[HSE] Ge2Si in P-3m1, +1.5% biaxial strain in the (0001) plane: theoretical minimum direct band gap = 0.923 eV
[CAM-B3LYP] SnSi3 in Pmmn, -1.5% uniaxial strain along [010]: theoretical minimum direct band gap = 3.687 eV
[HISS] ScNb2Si in P4/mmm, tetragonal, constrained to the ScNb2Al lattice: electronic DOS in a window of about ±0.2 eV centered on the Fermi energy = 0.613 states/eV per atom
[r2SCAN+SOC] Hf2CSn MAX phase in P6_3/mmc, hexagonal, +2.25% [1-100]/[0001] shear strain: electronic DOS in a window of about ±0.2 eV centered on the Fermi energy = 0.358 states/eV per atom
[GGA-PBEsol] Mo2Ag2Cu in I4mm, tetragonal, +1.6% [001] uniaxial strain: min. optical phonon freq. at Γ (imag. as negative) = 77.53 cm-1
[optB86b-vdW] chalcopyrite copper aluminum selenide in I-42d, tetragonal: theoretical band gap E_g = 1.0 eV [observed: band gap 2.67 eV (direct)]
[r²SCAN] CdAl2SeTe3 in P1, on the lattice of ZnAl2SeTe3: theoretical band gap E_g = 2.3 eV
[Stillinger-Weber (force field)] Cd5ZnSeS3Te2 in Cm, -2% biaxial strain in the (010) plane (remark: without LO-TO splitting): highest optical phonon frequency at Γ = 414 cm-1
[HSE] SrAlInSnO6 in R3, rhombohedral, -1% biaxial strain parallel to (11-20): theoretical minimum direct band gap = 4.625 eV
[DFT-LDA] Ti2TaMoNb2C6 in C2, monoclinic: electronic DOS in a window of about ±0.4 eV centered on the Fermi energy = 0.351 states/eV per atom
[HSE] BaIrPdO6 in P312, trigonal: volume = 15 Å^3/atom
[rVV10] MoSn3S7Se in P3m1, trigonal: volume = 23 Å^3/atom
[PET-OMAD-S (machine-learned potential)] NaYS2 (sodium yttrium sulfide) in R-3m, rhombohedral: formation energy from the elements = -1.9 eV atom⁻¹
[MACE-MPA-0 (machine-learned potential)] TiPdB in P-3m1, trigonal: Hill shear modulus = 56.13 GPa, VRH-averaged elastic modulus E = 144.7 GPa, elastic tensor component C11 = 263.2 GPa, elastic tensor component C12 = 81.79 GPa, elastic tensor component C13 = 58.88 GPa, elastic tensor component C33 = 150.1 GPa
[r2SCAN0] BeMgGeTe4 in I-4: theoretical band gap E_g = 2.2 eV
[r²SCAN] Rb3KS2 in P-4m2: volume = 38 Å^3/atom
[TM] LaAu2ZnAl2 in P-3m1: electronic DOS in a window of about ±0.2 eV centered on the Fermi energy = 0.504 states/eV per atom
[AM05] SiC (carborundum) in P3m1, trigonal, uniaxial strain ∥ [11-20]: +3%, transverse dimensions constant: theoretical band gap E_g = 1.4 eV [observed: unstrained SiC (4H, P63mc): band gap 3.26 eV (below 5 K)]
[PET-MAD-S 1.6 (machine-learned potential)] Cu3Ag in P-6m2, hexagonal: Hill shear modulus = 44.37 GPa, VRH-averaged elastic modulus E = 118.9 GPa, elastic tensor component C11 = 192.9 GPa, elastic tensor component C12 = 104.5 GPa, elastic tensor component C13 = 75.51 GPa, elastic tensor component C33 = 213.7 GPa
[HISS] Lu2NiZn in Amm2: electronic DOS in a window of about ±0.2 eV centered on the Fermi energy = 0.571 states/eV per atom, ⟨v_F⟩ = 4.313 10⁵ m/s
[HSE] CaLuGaSi in Amm2, orthorhombic (remark: doubtful: it includes the strain energy of another functional's geometry): formation energy from the elements = -0.6 eV atom⁻¹
[BEEF-vdW] Mo3Pt2Cu3 in P-4m2: volume = 15 Å^3/atom
[GGA-PBEsol] IrPtAl2 in Fm-3m, cubic: min. optical phonon freq. at Γ (imag. as negative) = 104.7 cm-1
[GGA-PBEsol] AgMnInS3 in P1, triclinic, +1% biaxial strain parallel to (001): longest S bond length in the first coordination shell = 2.529 Å, ε_⊥ (normal to the (001) plane) = -1.078 %
[r²SCAN] beta-trisilicon tetranitride, -0.75% [11-20] uniaxial strain: E(ε) − E(0) = 0.624 meV atom⁻¹, uniaxial tensile stress (negative in compression) = -2.553 GPa
[r2SCAN+D3(BJ)] Ag2N2C2SO in Pm, monoclinic (remark: without LO-TO splitting): highest optical phonon frequency at Γ = 2215 cm-1
[r²SCAN] beta-cristobalite SiO2 in I-42d, +4.5% biaxial strain in the (110) plane: volume = 16 Å^3/atom [observed: unstrained SiO2 (P3221): volume 12.57 Å³/atom (diffraction)]
[HSE] MgCdInBi in Pmmm, orthorhombic, -0.8% [001] uniaxial strain: theoretical band gap E_g = 0.0 eV
[AM05] Sc2MnIr2Sn in P-3m1 (remark: doubtful: it includes the strain energy of another functional's geometry): formation energy from the elements = -0.5 eV atom⁻¹
[GGA-PBEsol] Tl2MgGeS4 in I-42m, tetragonal (remark: without LO-TO splitting): highest optical phonon frequency at Γ = 387 cm-1
[TM] NiZnAl in P4_2/mmc, tetragonal: volume = 14 Å^3/atom
[GGA-PBEsol] FrInO2 in I-42d: min. optical phonon freq. at Γ (imag. as negative) = 57.15 cm-1, one-third of the trace of the high-frequency dielectric tensor = 4.217, zero-frequency electronic refractive index (directional average) = 2.054, birefringence Δn (n_e − n_o) = -0.049